{"compound": "orthorhombic Zr3AlO", "space_group": "Cmcm", "method": "r2SCAN+rVV10", "volume [Å³/atom]": 17}
{"compound": "tetragonal ordered InSb0.5P0.5", "space_group": "P-4m2", "method": "HSE06+D3", "volume [Å³/atom]": 29}
{"compound": "Ga2TeSe2", "space_group": "I41md", "experiment": "volume 28.26 Å³/atom (diffraction)", "method": "HSE06+D3", "volume [Å³/atom]": 27}
{"compound": "coloradoite (HgTe)", "experiment": "volume 34.01 Å³/atom (diffraction)", "method": "r²SCAN", "volume [Å³/atom]": 35}